DFT results

Calculations on trigonal ordered In0.75Al0.25As0.5Sb0.5 (space group P3m1) (under 4 GPa) with LDA yield an average volume per atom of 27.4 Å³ per atom.

Calculations on cubic Re3Ga (space group Fm-3m) with HISS yield an average volume per atom of 14.2 Å³ per atom.

With vdW-DF3-opt2, we obtain for monoclinic Ca2Pb3O8 (space group C2/m) (under 15 GPa) an average volume per atom of 13.6 Å³ per atom.

With PBEsol, we obtain for B2AsSb (space group R3m) an average volume per atom of 15.7 Å³ per atom.

Calculations on tetragonal Ca2In2O5 (space group I-42m) with PBEsol yield an average volume per atom of 14.5 Å³ per atom.

With HSE12+SOC, we obtain for tetragonal Y2NBi (space group P4/nmm) ((110) in-plane biaxial strain of -2%) an average volume per atom of 22.4 Å³ per atom.

Calculations on In3Al2P3As2 (space group R3m) with r2SCAN yield an average volume per atom of 24.6 Å³ per atom.

Calculations on Nb3Si2 (space group P4/mbm) with PBEsol yield an average volume per atom of 15.6 Å³ per atom.

With PET-OMAD-S (machine-learned potential), we obtain for orthorhombic ordered ZrWAl0.75Ga0.25 (space group Amm2) an average volume per atom of 17.9 Å³ per atom.

With HSE06, we obtain for orthorhombic WTiRuNi (space group Pmmm) an average volume per atom of 13.7 Å³ per atom.

With PBEsol, we obtain for Mo3Pt2Cu3 (space group P-4m2) an average volume per atom of 13.9 Å³ per atom.

With LDA, we obtain for rock-salt BaO (space group Fm-3m) (+1.2% biaxial strain in the (001) plane) an average volume per atom of 20.7 Å³ per atom.

With HSE06+D3(BJ), we obtain for orthorhombic IF (space group Cmcm) an average volume per atom of 28.6 Å³ per atom.

With HSE06, we obtain for cubic Mn2CoGe (space group F-43m) (remark: doubtful: the run may have ended in a false, metastable or unconverged electronic or spin state) an average volume per atom of 13.4 Å³ per atom.

Calculations on monoclinic AgAsO3 (space group C2/m) with optB88-vdW yield an average volume per atom of 12.7 Å³ per atom. Experimentally, AgAsO3 (Pca21) has a volume of 13.57 Å³/atom (diffraction).

With r2SCAN, we obtain for monoclinic Rb2ZrCl2Br4 (space group C2/m) (under uniaxial strain of -2% in the [010] direction) an average volume per atom of 32.4 Å³ per atom.